Simulation summary

vdW-DF2 gives Cu2In2TeSeS2 (space group P1) a mixing energy relative to CuInSeS and CuInTeS in the P1 structure of 3.248 meV per atom. r2SCAN+D3(BJ)-ATM gives a Zn_Tl center in Ra₂TlTaO₆ (space group Fm-3m, #225) (site fraction 1/4) a total spin magnetic moment of the cell of 1 Bohr magnetons and a largest local spin magnetic moment μ_spin of 0.103 Bohr magnetons. vdW-DF-cx gives SrV2O5 (space group P21/m) a calculated largest energy gap near the Fermi level of 2.425 eV and a calculated ε(lowest unoccupied) − ε(highest occupied) of 0.470 eV. DFT (PBEsol) predicts that Ag₃VSe₄ (space group P-43m, #215) (remark: doubtful) has a CBM effective mass of 3.63 m₀. HSE06 hybrid DFT predicts that a neutral Va_Co center (next to 2 Co, 4 Fe, 4 Ni and 2 Pt) in Fe₂Co₂PtNi₃ (space group Pmm2, #25) (32-site supercell) has a total spin magnetic moment of the cell of 49.53 Bohr magnetons and a largest local spin magnetic moment μ_spin of 3.533 Bohr magnetons. HSE06 hybrid DFT gives a vanadium atom occupying a Ti lattice site (site 1 of 2) in TiSi₃C₄ (space group P3m1, #156) (12.5% V-doped) a calculated largest energy gap near the Fermi level of 0.882 eV, a calculated ε(lowest unoccupied) − ε(highest occupied) of 0.000 eV, a total spin magnetic moment of the cell of 1 Bohr magnetons and a largest local spin magnetic moment μ_spin of 0.435 Bohr magnetons. PET-OMAD-S (machine-learned potential) predicts that LaAuAgGe₂ (space group I-4m2, #119) has an elastic stiffness c44 of 41.06 GPa and a νH of 0.323. rVV10 gives an isolated sheet of ScSe₅ (space group Cmcm, #63) (1-layer) (remark: doubtful) a near-Fermi-level density of states (DOS, window half-width ≈ 0.2 eV) of 0.378 states/eV per atom. EAM (force field) predicts that Ni3Fe2Cu3 (space group Cmmm) has a polycrystalline shear modulus in the Voigt-Reuss-Hill approximation of 58.67 GPa, a VRH-averaged elastic modulus E of 153.1 GPa, a highest zone-center phonon frequency of the computed cell of 293.2 1/cm, a νH of 0.305, a polycrystalline longitudinal sound velocity of 4.927 km s⁻¹ and a S-wave velocity of the polycrystalline material of 2.610 km s⁻¹. r2SCAN meta-GGA gives a Ru_Rh center (site 1 of 2) in Ti₂CrRh₂CoAl₂ (space group P-4m2, #115) (site fraction 1/8) an a-axis lattice constant of 4.263 Å, a lattice parameter c of 6.058 Å, a mean distance between the dopant and its 8 nearest neighbours of 2.626 Å and a lattice volume change on a per-atom basis of 0.043 %. SOGGA predicts that LaIrNi₂ (space group R3m, #160) has a near-Fermi-level density of states (DOS, window half-width ≈ 0.4 eV) of 0.875 states/eV per atom. DFT (PBEsol) gives the (10-10) surface of Sc4Pd2AuGa (space group R-3m) (6.7 Å film) a near-Fermi-level density of states (DOS, window half-width ≈ 0.2 eV) of 0.682 states/eV per atom. DFT (PBEsol) predicts that Ti₄Pt₅Zn (space group P4/mmm, #123) has a softest optical mode frequency at q = 0 (negative if unstable) of 45.49 1/cm. DFT (PBEsol) predicts that Pd₂Cu₉Au₃ (space group I4/mmm, #139) has a formation energy from the elements of 0.06 eV per atom. DFT (PBEsol) gives the RbC(0 1 0) surface (space group Pnma, #62) (d_slab = 9.4 Å) a calculated min. direct gap of 2.308 eV. r2SCAN+rVV10 predicts that an isolated sheet of Ca₂HgI₄ (space group R-3m, #166) (1-layer) has an average distance from each atom to its closest neighbor of 3.241 Å, a distance between the outermost atomic planes of 13.14 Å and an a-axis lattice constant of 4.438 Å. mBEEF predicts that Mg3AuAg2 (space group P4/mmm) (remark: doubtful: it includes the strain energy of another functional's geometry) has a formation energy from the elements of -0.47 eV per atom. PBEsol+D3(BJ) predicts that Sr₂BiSbO₆ (space group R3, #146) (remark: doubtful: the cell and its end members may not have kept one structure) has a mixing energy relative to SrBiO₃ and SrSbO₃ in the R3 structure of -124.1 meV per atom. r2SCAN meta-GGA gives the (10-10) surface of Cd2HgO3 (space group R-3m) (4.9 Å film) a surface energy σ of 1.22 J m⁻². HSE06 hybrid DFT predicts that a Br_Cl center in a sheet of Li₂HfCl₆ (site fraction 1/24) has a conduction band minimum below the vacuum level of 3.42 eV. HSEsol predicts that a neutral Va_Nb center (14-fold site) in Nb₃VRu₄ (space group P4/mmm, #123) (32-site supercell) has a near-Fermi-level density of states (DOS, window half-width ≈ 0.4 eV) of 0.535 states/eV per atom. r2SCAN meta-GGA predicts that an In_W center (site 2 of 2) in monoclinic WO₃ (space group P2₁/c, #14) (site fraction 1/8) (remark: doubtful: it includes the strain energy of another functional's geometry) has a substitutional energy of 9.53 eV. DD-RSH-CAM gives a Zn_Zr center in ZrS₃ (space group P2₁/m, #11) (site fraction 1/8) a calculated largest energy gap near the Fermi level of 1.406 eV and a calculated ε(lowest unoccupied) − ε(highest occupied) of 1.406 eV. In experiments on undoped ZrS3 (P21/m), the band gap is 1.91 eV. CAM-B3LYP+SOC gives CaMoO₄ (space group C2/m, #12) a calculated largest energy gap near the Fermi level of 8.865 eV and a calculated ε(lowest unoccupied) − ε(highest occupied) of 8.865 eV. Measurements on CaMoO4 (I41/a) find a band gap of 4.76 eV (single crystal, optical absorption edge).